{"formula": "indium gallium nitride InGa2N3", "sg": "Cmc21", "xc": "HSE", "ΔEf [eV per atom]": -0.34}
{"formula": "Ba2B4Se13", "sg": "P21/c", "xc": "r²SCAN", "rigidity modulus [GPa]": 12, "Young's modulus [GPa]": 31}
{"formula": "Ba2Fe2O5", "sg": "P4/mmm", "xc": "r²SCAN+U", "rigidity modulus [GPa]": 59, "Young's modulus [GPa]": 153}
{"formula": "CdZnTe2", "sg": "I-42d", "xc": "HSE", "theoretical smallest direct band-gap energy Eg,dir [eV]": 1.79, "theoretical band-gap energy (incl. SOC) [eV]": 1.49}
{"formula": "scandium magnesium oxide Sc9Mg3O2", "sg": "P-3m1", "xc": "r²SCAN+rVV10", "width of the hyperbolic energy window [eV]": 0.00, "chroma C*": 10, "lightness L*": 77, "a* (redness/greenness)": -1, "b* value": 10, "minimum plasma energy over polarizations [eV]": 1.91}
{"formula": "potassium copper zinc telluride KCuZnTe2", "sg": "I-4m2", "case": "(105) surface", "xc": "r²SCAN+rVV10", "γ_surf [J/m²]": 0.35}
{"formula": "Cs2GeS3", "sg": "Cmce", "xc": "r²SCAN+rVV10", "theoretical VBM–CBM gap [eV]": 1.97}
{"formula": "Rb2RuO4", "sg": "Pnma", "case": "(001) surface", "xc": "r²SCAN", "IP [eV]": 3.44}
{"formula": "Zr-Rh compound ZrRh", "sg": "Cmcm", "xc": "isotropic Eliashberg theory in r²SCAN", "Tc from the isotropic Eliashberg equations using r2SCAN with any SOC correction applied [K]": 0.0}
{"formula": "LaTa3O9", "sg": "Pnma", "xc": "HSE", "atomic volume [Å³ per atom]": 12.2, "measured": "volume 12.11 Å³/atom (diffraction)"}
{"formula": "ZnTi3N2", "sg": "P63/mmc", "xc": "phonons alone in PBEsol, at 300 K", "electron mean free path at 300 K [nm]": 6.9}
{"formula": "Li5Fe3Sb2O10", "sg": "P1", "xc": "HSE06, on the structure from r²SCAN+U", "high-frequency relative permittivity": 3.88}
{"formula": "iron arsenide FeAs4", "sg": "P21/c", "xc": "HSE", "theoretical VBM–CBM gap [eV]": 1.51}
{"formula": "yttrium copper chromium oxide YCu3Cr4O12", "sg": "Im-3", "xc": "r²SCAN+U", "r2SCAN+U full-QHA orientation-averaged linear expansion coefficient αL(300 K) [×10⁻⁶ K⁻¹]": 6.2, "degree of cancellation of the positive thermal expansivity contribution by negative-γ phonon modes at T = 300 K (Hubbard-corrected r2SCAN) [%]": 0.00}
{"formula": "Sr-Be compound SrBe13", "sg": "Fm-3c", "xc": "r²SCAN", "highest zone-centre vibrational wavenumber excluding the longitudinal-optical (LO) shift [cm^-1]": 692, "wavenumber of the softest optical phonon [cm^-1]": 159, "root mean square phonon frequency ω_rms [cm^-1]": 485}
{"formula": "silver zinc gallium telluride AgZnGaTe3", "sg": "Cm", "xc": "HSE06+D3", "atomic volume [Å³ per atom]": 28.7}
{"formula": "Na-Li-Sr-Cd compound NaLi3Sr2Cd12", "sg": "P-6m2", "xc": "r²SCAN", "net magnetic moment μ [μ_B/atom]": 0.00}
{"formula": "Pd4Cu5Al", "sg": "P-1", "case": "(10-2) surface", "xc": "r²SCAN", "E_vac − EF [eV]": 4.82}
{"formula": "spinel ZnGa2O4", "sg": "Fd-3m", "xc": "r²SCAN", "mass density [g cm⁻³]": 6.15, "E_hull (compound itself excluded from the hull) [meV/atom]": -56, "cohesive energy [eV per atom]": 4.62, "measured": "density 6.08 g/cm³ (spinel, X-ray density)"}
{"formula": "mercury tungsten oxide Hg2WO4", "sg": "C2/c", "xc": "r²SCAN+U", "theoretical smallest direct band-gap energy Eg,dir [eV]": 2.34}
{"formula": "cadmium zinc selenide Cd2ZnSe3", "sg": "Cmc21", "case": "temperature: 900, bands: hse06, carriers: electrons, doping: 19", "xc": "r²SCAN's bands fitted to HSE06's (with spin-orbit coupling)", "band gap used in the calculation (HSE06 with spin-orbit coupling) [eV]": 1.69}
{"formula": "fcc Ni", "xc": "phonons alone in PBEsol, with the spins held in order, at 300 K", "electronic mean free path ℓ (300 K, phonon scattering only) [nm]": 70.7, "phonon contribution to the electrical resistivity at 300 K [μΩ·cm]": 1.68, "measured": "resistivity 6.9 μΩ cm (fcc, 293 K)"}
{"formula": "yttrium gold silicide YAuSi", "sg": "P63mc", "xc": "GGA-PBEsol", "mass density [g cm⁻³]": 8.72, "E_hull (compound itself excluded from the hull) [meV/atom]": -21, "density of states at the Fermi level [per eV per atom]": 0.45}
{"formula": "CuGaSeS", "sg": "I212121", "xc": "strained cells' stresses (r²SCAN)", "longitudinal modulus used as AMSET input [GPa]": 124}
{"formula": "hexagonal GdH3O3", "xc": "HSE", "theoretical smallest direct band-gap energy Eg,dir [eV]": 5.45}
{"formula": "vanadium manganese silicide V3Mn3Si2", "sg": "R3m", "case": "(11-20) surface", "xc": "r²SCAN", "E_vac − EF [eV]": 4.70}
{"formula": "CaFe2MgO12Ti4", "sg": "Immm", "xc": "r²SCAN+U", "rigidity modulus [GPa]": 118, "Young's modulus [GPa]": 299}
{"formula": "ClLaTe", "sg": "P4/nmm", "xc": "AMSET without the carriers' screening of phonons (r²SCAN's bands fitted to HSE06's, with spin-orbit coupling)", "hole mobility at 600 K (AMSET) [cm²/(V s)]": 13, "(S²σ)_max for hole doping (AMSET, T = 600 K) [μW/(cm K²)]": 6.5, "AMSET thermopower at 600 K for 10¹⁹ cm⁻³ hole doping [μV K⁻¹]": 369, "peak p-type ZT at 600 K with an assumed lattice thermal conductivity": 0.32, "μh (AMSET, 600 K, second-best axis) [cm²/(V s)]": 16, "inverse hole lifetime due to polar phonons in the impurity-free crystal at 600 K [per ps]": 223.6}
{"formula": "AgScSe2", "sg": "P3m1", "xc": "r²SCANh", "atomic volume [Å³ per atom]": 23.8}
{"formula": "A15 V3Pt", "sg": "Pm-3n", "case": "wavelength: 633, thickness: 10", "xc": "r²SCAN", "b* value": 4, "chroma C*": 4, "planar-surface αs [%]": 34, "T_vis (daylight, 10 nm thick film) [%]": 12}
{"formula": "chalcopyrite As2MgSi", "sg": "I-42d", "xc": "r²SCAN+rVV10", "phonon thermal conductivity κph in the direction where it is highest, from the Boltzmann equation with r2SCAN at 300 K [W/(m K)]": 19.82}
{"formula": "Y6Al2N", "sg": "Fm-3m", "xc": "r²SCAN", "net magnetic moment μ [μ_B/atom]": 0.00}